Calculated properties

Formula, Space group, Case, Method, Unit-cell edge length a [Å], Cell length b [Å], Unit-cell edge length c [Å], ρ [g cm⁻³], Mean nearest-neighbor separation [Å], Shortest F nearest-neighbour distance [Å], observed
monoclinic CuNa2F4, P2_1/c, ε_biax = +2.4% in the (010) plane, r²SCAN, 3.335, 8.979, 5.703, 3.610, 2.021, 1.896, "CuNa2F4 (P21/c): a = 3.267 Å (single crystal, single-crystal X-ray diffraction, on the paper's own axes)"